DFT results

SCAN gives cubic strontium titanium trioxide (uniaxial ε_[111] = +1.5%, ε$_⊥$ = 0) a theoretical E$_g$ (direct) of 2.691 eV. In experiments on unstrained SrTiO3 (perovskite, Pm-3m), the smallest direct gap is 3.75 eV (ellipsometry). DFT-PBE predicts that ordered Si$_{0.5}$Ge$_{0.5}$ (space group R-3m) (+1% uniaxial strain parallel to [11-20]) has a mean atomic volume of 22 Å³ per atom. rev-vdW-DF2 predicts that VCrSe$_2$Te$_2$ (space group P-6m2) (+3% (0001) biaxial strain) has a total magnetic moment per atom of 0.5 μB per atom. PET-MAD-S 1.6 (machine-learned potential) gives Re$_2$VTa (space group P2/m) a mean atomic volume of 15 Å³ per atom. PET-OMat-S (machine-learned potential) gives Cr$_4$N (space group P-43m) a lowest optical-branch frequency at the BZ center (negative for an imaginary mode) of -48.95 cm-1. DFT (r2SCAN) gives W4Ag3 (space group Fmm2) a unit-cell edge length a of 3.157 angstrom, a unit-cell edge length b of 4.426 angstrom, a c lattice constant of 32.84 angstrom, a D$_{calc}$ of 15.33 g/cm^3, an avg. NN distance r$_{NN}$ of 2.718 angstrom and a d$_{min}$(Ag–first shell) of 2.718 angstrom. SevenNet-0 (machine-learned potential) predicts that GaIn$_2$P$_3$ (space group Cc) has a mean atomic volume of 24 Å³ per atom. MACE-MPA-0 (machine-learned potential) gives Ru$_2$LaKS$_6$ (space group P4/mmm) a Hill-averaged shear modulus G$_H$ of 12.71 GPa, an E$_{VRH}$ of 36.31 GPa, an elastic tensor component C$_{11}$ of 96.23 GPa, an elastic tensor component C$_{12}$ of 68.16 GPa, an elastic tensor component C$_{13}$ of 70.50 GPa and an elastic tensor component C$_{33}$ of 174.5 GPa. PBE+D3(BJ) predicts that TiHfBr$_5$Cl$_3$ (space group P1) (-3% (001) biaxial strain) has a maximum first-shell bond length around chlorine of 2.605 angstrom and an out-of-plane strain ε$_⊥$ for the (001) orientation of 2.583 %. SevenNet-0 (machine-learned potential) gives NbSrO$_3$ (space group Pm-3m) (in the unit cell of SrTiO$_3$) (remark: without LO-TO splitting) a highest optical phonon frequency at Γ of 745 cm-1. DFT-PBE predicts that HfNbO₄ (space group R3̄m, no. 166) has a D$_{calc}$ of 8.635 g/cm^3, an avg. NN distance r$_{NN}$ of 2.180 angstrom, a unit-cell edge length a of 3.562 angstrom, a c lattice constant of 17.61 angstrom and an average Nb-site bond length (8 nearest neighbors) of 2.177 angstrom. DFT-PBE predicts that Ta$_4$C (space group Pm-3m) has a mean atomic volume of 16 Å³ per atom. vdW-DF-cx gives ZrPCl (space group P-4m2) a theoretical E$_g$ (direct) of 0.657 eV. DFT-PBE gives VHf$_3$CN$_3$ (space group I4mm) (in the unit cell of Hf$_3$ZrCN$_3$) a theoretical E$_g$ of 0.0 eV. rVV10 gives WMoS2Te2 (space group P-6m2) (remark: without LO-TO splitting) a highest optical phonon frequency at Γ of 407 cm-1. DFT-PBEsol predicts that Mg$_6$TeSO$_{12}$ (space group R-3) has a formation energy of -2.2 eV per atom.